First-principles data

CrCoGe (P63/mmc) was studied in DFT-r2SCAN, where its depth of absorption at 30.4 nm by TDDFT equals 27.7 nm, its depth of absorption at 58.4 nm by TDDFT equals 10.2 nm, its reflectance at 30.4 nm by TDDFT equals 0.25 % and its reflectance at 58.4 nm by TDDFT equals 16.5 %. Within DFT-r2SCAN, TaHfSe$_{4}$ (P3m1, #156) is found to have a formation energy of -1.20 eV per atom. V$_{3}$Te (Pm$\bar{3}$n, #223) (wavelength: 790, thickness: 10) was studied in DFT-r2SCAN, where its least plasma energy over polarisations equals 3.78 eV, its ratio of the second-greatest to the greatest of the three principal plasma energies equals 1, its reflectance at 790 nm equals 63 %, its plasmonic quality −ε1/ε2 at 790 nm equals 0.00, its lightness L* equals 84 and its redness a* equals 1. Within DFT-r2SCAN, DyFe4Be (P6/mmm) is found to have a formation energy of -0.04 eV per atom. Within G0W0 from r2SCAN (with r2SCAN's spin-orbit coupling added), Cd$_{2}$KBr$_{5}$ (P2$_{1}$/m, #11) is found to have a calculated least direct gap by G0W0 with spin-orbit coupling of 4.97 eV and a calculated excess of the least direct gap over the band gap by G0W0 with spin-orbit coupling of 0.13 eV. Within DFT-r2SCAN, sulvanite Cu3NbS4 (P-43m) is found to have a formation energy of -0.71 eV per atom. Zn$_{2}$SiO$_{4}$ (Pnma, #62) (temperature: 300) was studied in Boltzmann equation in PET-MAD, on a structure that the potential relaxed and DFT didn't, where its share of the lattice thermal conductivity that is tunnelling between modes at 300 K by the Boltzmann equation in a learned potential equals 20.94 %, its share of the heat-carrying phonons' scattering that is by four-phonon collisions at 300 K by the Boltzmann equation in a learned potential equals 10.7 %, its free path beyond which half of the heat is carried at 300 K by the Boltzmann equation in a learned potential equals 8.6 nm, its lattice thermal conductivity along a at 300 K by the Boltzmann equation in a learned potential equals 1.39 W/(m K), its lattice thermal conductivity along b at 300 K by the Boltzmann equation in a learned potential equals 2.74 W/(m K) and its lattice thermal conductivity along c at 300 K by the Boltzmann equation in a learned potential equals 3.14 W/(m K). CsCl-type AlIr was studied in DFT-r2SCAN, where its formation energy equals -1.04 eV per atom. In experiments on AlIr (Pm-3m), the formation enthalpy is -185.5 kJ/mol (powder, direct synthesis calorimetry). Within DFT-HSE06, KAlSiO4 (P31c) is found to have a net magnetic moment of 0.00 μB per atom. Within r2SCAN+DMFT at 600 K with a fixed double counting, Fe2TiGa (Fm-3m) is found to have a resistivity's change with a tenth of the assumed scattering rate of 72 %. Within DFT-r2SCAN, SnLaO (P4/nmm, #129) is found to have a density of 6.46 g/cm³, an energy above competing phases of -64 meV/atom, a cohesive energy of 5.70 eV/atom and a states at Fermi level of 0.21 per eV per atom. Within r2SCAN linear response, Monte Carlo, B2 FeCo (Pm-3m) (transition: Curie) is found to have a Curie temperature by linear response of 2355 K. Experiment gives it a Curie temperature of 980 °C (ordered cubic, CsCl type). Within r2SCAN+rVV10, Sc$_{4}$GeTe$_{4}$ (Ibam, #72) is found to have a net magnetic moment of 0.00 μB per atom. NdMoBO6 (P21/c) was studied in r2SCAN+D4 (remark: 4f moments left out), where its net magnetic moment equals 0.00 μB per atom. Within r2SCAN+rVV10, Pb$_{4}$NaS$_{5}$ (I4/m, #87) is found to have a spin polarisation of the current, negative for the minority spin of 0.00 %, a root-mean-square Fermi velocity of 4.53 10⁵ m/s, a lowest plasma frequency of any direction of 2.16 eV, a resistivity times mean free path of 30.5 10⁻¹⁶ Ω m², a resistivity times mean free path, along the best axis of 17.7 10⁻¹⁶ Ω m² and a resistivity times mean free path, along the worst axis of 47.7 10⁻¹⁶ Ω m². post-perovskite Fe$_{2}$O$_{3}$ was studied in r2SCAN+U, where its density equals 5.55 g/cm³ and its energy above competing phases equals 176 meV/atom. In experiments on Fe2O3 (hematite, R-3c), the density is 5.26 g/cm³ (specific gravity).